MgO3V [Cmcm, no. 63], Au dopant on a vanadium site (Au_V), 25% Au-doped | r2SCAN+rVV10 | total spin magnetic moment of the cell 2 μB | maximum local spin moment 0.741 μB
C2OZr3 [C2/m, no. 12] | HSE06 (remark: doubtful: it includes the strain energy of another functional's geometry) | E_form -1.66 eV/atom
NiV2Se6 [C2/m], sheet, 2 layers | SG4 | N(E) within ~0.2 eV of EF 0.330 states/eV per atom
Ba2Lu4O9Sr [R32, no. 155] | SevenNet-l3i5 (machine-learned potential) | mean atomic volume 16.1 Å³/atom
AuPt2Sr6(11-20) slab [P-31m, no. 162], film thickness 11.1 Å | PET-OMat-S (machine-learned potential) | E_surf 0.46 J/m^2
AgBaBiS3(0 1 0) slab [P21/m, no. 11], film thickness 8.2 Å | PBEsol | valence band maximum below the vacuum level 4.81 eV
Ni3Sn(10-10) slab [P63/mmc, no. 194], film thickness 9.1 Å | HSE03 | calculated energy band gap 0.00 eV; vs experiment: bulk Ni3Sn (P63/mmc): band gap 0 eV (a metal, no gap)
Pb4Se2SnTe3 [Cm, no. 8] | PBEsol | E_form -0.41 eV/atom
In2SiO [Fdd2] | PBEsol | mean atomic volume 21.1 Å³/atom
I6Na2SbTl [R3, no. 146], neutral Na-site vacancy (V_Na) (site 1 of 2), periodic cell with 30 atoms | r²SCAN | mean outward relaxation of the nearest neighbours around the defect 0.027 angstrom | maximum change in position of a host atom 0.627 angstrom
KLaZr2O6 [I-42m] | TPSS (remark: doubtful: it includes the strain energy of another functional's geometry) | E_form -3.24 eV/atom
Al4InPSb4(1 0 0) slab [I-4, no. 82], film thickness 9.6 Å | WC | CBM depth below vacuum 4.26 eV
Bi2CsPb2Rb(0 1 0) slab [Imm2, no. 44], film thickness 14.0 Å | HSE06 | calculated energy band gap 0.96 eV
Ag5Al [Cmmm, no. 65], neutral Ag-site vacancy (V_Ag) (site 1 of 3), 36-atom supercell, Ag-rich conditions | r²SCAN | E_form 0.64 eV
BiCuZn [F-43m, no. 216], neutral Cu-site vacancy (V_Cu), periodic cell with 24 atoms | HSE06 | N(E) within ~0.4 eV of EF 0.279 states/eV per atom
GeMoSi(1 1 0) slab [P4/mmm, no. 123], film thickness 9.2 Å | r²SCAN | E_surf 2.03 J/m^2
Au2BaF12 [P-4m2, no. 115] | rev-vdW-DF2 | mean atomic volume 17.3 Å³/atom
CuGa2V [P4/mmm, no. 123], neutral Ga-site vacancy (v_Ga), periodic cell with 32 atoms | LDA | N(E) within ~0.4 eV of EF 0.484 states/eV per atom
CoNi2RhRu2 [Cm, no. 8] | SevenNet-0 (machine-learned potential) | E_form 0.11 eV/atom
NiScSn(1 1 0) slab [F-43m, no. 216], film thickness 4.3 Å | PET-OMat-S (machine-learned potential) | E_surf 1.18 J/m^2
ordered BaGa1.5Al0.5 [Fmmm, no. 69], La dopant on a Ba site (La_Ba) (next to 4 Al and 8 Ga), 1 in every 8 substituted | HSE06 | N(E) within ~0.4 eV of EF 0.481 states/eV per atom
Br2Cl2Cs2Pt [Pmm2, no. 25], neutral Pt-on-Br antisite (Pt_Br), 28-atom host supercell, chemical potentials taken from the elemental phases | r2SCAN+D3(BJ)-ATM | E_form 5.16 eV
PdRhYZn(1 1 0) slab [F-43m, no. 216], film thickness 6.8 Å | r²SCAN (remark: doubtful) | N(E) within ~0.2 eV of EF 0.480 states/eV per atom
CaAlGaB2O7 [R3c] | r²SCAN | E_form -2.84 eV/atom
Co2NiTi6W3 [Cmmm, no. 65] | HSE06 (remark: doubtful: the cells may be in different spin or electronic states, so their differences needn't come from the stated change) | bulk modulus B0 192 GPa
Bi2CuU(1 0 0) slab [P4/nmm, no. 129], film thickness 9.0 Å | PBEsol (remark: not the ground state) | N(E) within ~0.2 eV of EF 2.182 states/eV per atom | spin polarisation in the vicinity of the Fermi level 76.70 % | maximum local spin moment 2.285 μB
NbPd, (101)-oriented film, ~9 Å thick ({111} of the parent cubic lattice), outermost Nb replaced by Ta | HSEsol | calculated energy band gap 0.00 eV
CoNi2Zn [I4/mmm] | PBEsol+SOC | net magnetic moment μ 0.58 μ_B/atom
O6Sr2TaY [P21/c, no. 14], vanadium dopant on a Ta site, 1 in every 4 substituted | PBE0 | calculated widest gap in the density of states around EF 4.357 eV | calculated energy gap between occupied and unoccupied states 4.357 eV; vs experiment: undoped O6Sr2TaY (P21/c): optical gap 4.7 eV (at room temperature, from the onset of optical absorption)
Al2CuNi2Ti [Amm2, no. 38] | r²SCAN | E_form -0.43 eV/atom
CdSnAsSb [Cc], (010) surface, 4.5 Å film | HSE06 | CBM depth below vacuum 4.01 eV
Ge2Si [I41/amd, no. 141] | HSE06@PBE | calculated smallest valence-to-conduction band gap at the same k-point 1.019 eV